Calculated properties

Q: What does AM05 give for the ruthenium cobalt silicide RuCo3Si4 (R3, #146)?
A: The magnetic moment is 0.00 μB/atom.

Q: What does r²SCAN give for GaGe2InTe5 (P3m1, #156) (at 1 GPa)?
A: The total density of states (TDOS) at EF is 0.320 states/eV per atom.

Q: What does HSE06 give for ordered GaTe0.5Se0.5 (P-6m2, #187) (at 2 GPa)?
A: The theoretical energy band gap is 0.94 eV.
Experiment gives GaTe0.5Se0.5 (alloy, monoclinic, C2/m) a band gap of 1.8 eV (nanostructure, photoluminescence).

Q: What does GGA-PBEsol give for intermetallic NiPt (R-3m, #166) (+2.4% uniaxial strain along [0001], other dimensions held)?
A: The magnetic moment is 0.52 μB/atom.
In experiments on unstrained NiPt (disordered, Fm-3m), the saturation moment per atom is 0.25 μB (disordered, vibrating sample magnetometer).

Q: What does GGA-PBEsol give for ordered SnSe0.5Te1.5 (Pm, #6) (on the lattice of Pt2SeTe3) (remark: doubtful: it relaxed to a cell whose proportions differ from the given one's by over 8%)?
A: The electronic DOS in a window of about ±0.2 eV centered on the Fermi energy is 0.412 states/eV per atom.

Q: What does HSE06@PBE give for Al2O3 (R3m) (+1.6% uniaxial strain along [0001])?
A: The theoretical smallest direct gap is 5.706 eV.
In the lab, unstrained Al2O3 (α, R-3c) shows a band gap of 8.8 eV (direct).

Task: estimate the GGA-PBE result for the cobalt platinum nickel silicide CoPt2NiSi4 (Pm, #6) (-3% uniaxial strain along [001], other dimensions held).
Answer: electronic DOS in a window of about ±0.2 eV centered on the Fermi energy 0.264 states/eV per atom, energy relative to the unstrained structure 11.68 meV atom⁻¹ and uniaxial tensile stress (negative in compression) -9.478 GPa

Q: What does MACE-MPA-0 (machine-learned potential) give for AsBa2Cl2Cs (P-6m2, #187) (+2.25% uniaxial strain along [11-20])?
A: The lowest optical-branch frequency at the BZ center (negative for an imaginary mode) is 28.29 cm^-1.

Task: estimate the AM05 result for ordered MgTe0.5S0.5 (P-4m2, #115).
Answer: heat of formation -1.05 eV per atom

Task: estimate the PBEsol+SOC result for intermetallic RuCuAl (P3m1, #156) (at 9 GPa).
Answer: theoretical energy band gap 0.00 eV

Q: What does GGA-PBE give for BaCClNTe (P21/m, #11)?
A: The average distance from the Te site to its first coordination shell is 2.023 Å.

Task: estimate the GGA-PBEsol result for In4N3As (Pmm2) (at 5 GPa).
Answer: volume per atom 17.3 Å³ per atom

Q: What does GGA-PBEsol give for Ru (Im-3m) (remark: doubtful: the cell is unstable against strain in DFT)?
A: The single-crystal elastic constant C11 is 63.38 GPa, the single-crystal elastic constant C12 is 447.1 GPa and the single-crystal elastic constant C44 is 190.9 GPa.

Q: What does vdW-DF give for ZrPt3Se8 (P2/m) (+1.6% biaxial strain in the (001) plane, other dimensions held) (remark: doubtful: it relaxed to a cell whose proportions differ from the given one's by over 8%)?
A: The theoretical energy band gap is 0.19 eV.

Task: estimate the r²SCAN result for the strontium indium vanadium oxide SrInVO4 (I4mm, #107) (at 2.5 GPa) (remark: doubtful: the cells may be in different spin or electronic states, so their differences needn't come from the stated change).
Answer: volume per atom 12.9 Å³ per atom

Task: estimate the GGA-PBE result for CdHgAsCl (P3m1).
Answer: heat of formation -0.28 eV per atom

Q: What does GGA-PBEsol give for the nickel vanadium arsenide NiVAs2 (Pmn21, #31) (+0.8% uniaxial strain along [100])?
A: The magnetic moment is 0.21 μB/atom.

Task: estimate the LAK result for ordered Hf0.5Zr0.5Si2 (Pmma, #51) (+1% biaxial strain in the (010) plane).
Answer: theoretical energy band gap 0.00 eV

Task: estimate the GGA-PBE result for intermetallic Fe6CoPt (P4/mmm, #123) (-2.4% uniaxial strain along [110]).
Answer: electronic DOS in a window of about ±0.2 eV centered on the Fermi energy 0.621 states/eV per atom, spin polarization ratio near the Fermi energy -45.83 %, largest local magnetic moment (spin contribution) 2.742 Bohr magnetons, energy relative to the unstrained structure 3.299 meV atom⁻¹ and uniaxial tensile stress (negative in compression) -3.534 GPa

Task: estimate the GGA-PBE result for intermetallic Ti3Bi (P63/mmc, #194) (-1% biaxial strain in the (0001) plane).
Answer: volume per atom 18.6 Å³ per atom

Q: What does PBE+D3(BJ) give for PtS2Se2Sn (P3m1, #156)?
A: The a is 3.696 Å, the lattice parameter c is 22.19 Å, the volumetric mass density is 6.777 g/cc and the average nearest-neighbor distance ⟨dNN⟩ is 2.541 Å.

Q: What does GGA-PBEsol give for Cu2S3Sc2Se (C2, #5) (-1% uniaxial strain along [100])?
A: The theoretical energy band gap is 1.09 eV.

Q: What does GGA-PBEsol give for BrF6Na (R-3, #148)?
A: The heat of formation is -1.50 eV per atom.

Q: What does PET-OMat-S (machine-learned potential) give for the barium hafnium manganese oxide Ba2HfMnO6 (P4/mmm, #123) (remark: not the ground state)?
A: The single-crystal elastic constant C44 is 93.50 GPa.

Task: estimate the SevenNet-0 (machine-learned potential) result for the lithium tantalum niobium selenide Li2TaNbSe6 (R3, #146).
Answer: bulk modulus 34 GPa

Task: estimate the GGA-PBE result for ordered Sn0.5Si0.5O2 (Cc, #9) (-1.5% uniaxial strain along [100], other dimensions held).
Answer: energy relative to the unstrained structure 1.148 meV atom⁻¹ and uniaxial tensile stress (negative in compression) -0.866 GPa

Q: What does r²SCAN give for O5S5Ta4 (P-1, #2) (remark: doubtful: it includes the strain energy of another functional's geometry)?
A: The heat of formation is -1.74 eV per atom.

Task: estimate the GGA-PBEsol result for Cd2MgSeTe2 (P3m1, #156) (-0.8% uniaxial strain along [1-100]) (remark: without LO-TO splitting).
Answer: highest-frequency Γ mode without LO–TO splitting 246 cm^-1

Q: What does GGA-PBEsol give for CPb3 (P-4m2) (+2% biaxial strain in the (001) plane)?
A: The electronic DOS in a window of about ±0.2 eV centered on the Fermi energy is 0.538 states/eV per atom, the mean Fermi speed is 6.473 10⁵ m/s and the mean in-plane stress σ∥ (positive = tensile) is 1.229 GPa.

Task: estimate the PBEsol+D3(BJ) result for the copper indium gallium oxide Cu2InGaO4 (P2/m, #10) (-3% uniaxial strain along [100], other dimensions held).
Answer: me* 0.50 m_0

Task: estimate the CHGNet 0.3.0+D3(BJ) (machine-learned potential) result for Ta3N5 (Cmcm) (-1.2% biaxial strain in the (001) plane).
Answer: volume per atom 12.7 Å³ per atom
Experimentally, unstrained Ta3N5 (Cmcm) has a volume of 12.73 Å³/atom (diffraction).

Task: estimate the LAK result for Al4HfTiO10 (Amm2) (-2.4% biaxial strain in the (001) plane).
Answer: directionally averaged hole effective mass (harmonic mean) 0.999 m_0